First-principles data

tetradymite Bi$_{2}$Te$_{2}$S, sheared by +1.12% between the [1-100] and [0001] axes / GW (G0W0 from HSE06) / computed E$_{g}$: 0.8 eV; vs observed: unstrained Bi2Te2S (R-3m): band gap 0.22 eV (polycrystal, from the Seebeck coefficient against temperature)
tetragonal HfZr$_{3}$P$_{2}$ [I4mm] / DFT (PBEsol) / computed E$_{g}$: 0.0 eV